[LDA] GeIn2Te4 (R-3m, no. 166) (remark: without LO-TO splitting): highest optical phonon frequency at Γ = 161 cm^-1
[HSE06] TlAu2Y (Fm-3m, no. 225): E_f = -0.60 eV/atom
[DD-r2SCANH] Ba4SeS2Te (Pmmm, no. 47): theoretical band gap E_g = 3.32 eV
[PBEsol] Cd2Ba2P2O (I4/mmm, no. 139): average volume per atom = 23.8 Å³/atom
[PET-MAD-S 1.6 (machine-learned potential)] Li3Cs2At5 (C2/m, no. 12), +1.2% (100) biaxial strain (remark: doubtful: it relaxed to a cell whose proportions differ from the given one's by over 8%): E_strained − E_unstrained = 0.575 meV per atom, average of the two in-plane principal stresses (tension taken as positive) = 0.168 GPa
[HSE06+D3] NOClF4 (I4cm), at 1.5 GPa: theoretical band gap E_g = 3.79 eV
[HSE06] Ga3AlP2Sb2 (Cmm2), +4.5% uniaxial strain along [001]: lowest Γ-point phonon frequency excluding acoustic modes (imaginary reported as negative) = 73.48 cm^-1
[r2SCAN+rVV10] InAg5 (P-62m, no. 189): E_f = -0.04 eV/atom
[HISS] GaAlAuPt3Mg4 (P1, no. 1): average volume per atom = 17.7 Å³/atom
[r2SCAN] InAgHf (P63/mmc, no. 194): E_f = -0.11 eV/atom
[PBEsol] ZrBa2Li2S5 (C2/m, no. 12): B_0 = 45 GPa
[r2SCAN] α-quartz SiO2 (P3221), +2.25% shear strain between [1-100] and [0001]: lowest Γ-point phonon frequency excluding acoustic modes (imaginary reported as negative) = 127.8 cm^-1
[r2SCAN] Hg2PbS3 (Cc, no. 9) (remark: doubtful: the cell's symmetry or starting geometry may have kept it from a lower structure): E_f = -0.30 eV/atom
[PBEsol] hexagonal ZnTe (P63mc, no. 186), sheared by +1.2% between the [11-20] and [0001] axes: theoretical minimum direct band gap = 1.279 eV [observed: ZnTe (P63mc): band gap 2.3 eV (nanostructure, micro-photoluminescence of single nanowires at room temperature)]
[r2SCAN] KMg4SbBi2 (P4/mmm, no. 123), +0.8% axial strain in the [001] direction: E_strained − E_unstrained = 0.215 meV per atom, stress along the uniaxial loading direction (positive for tension) = 0.270 GPa
[WC] Li3ClI2 (Imm2): electron band mass = 0.39 mₑ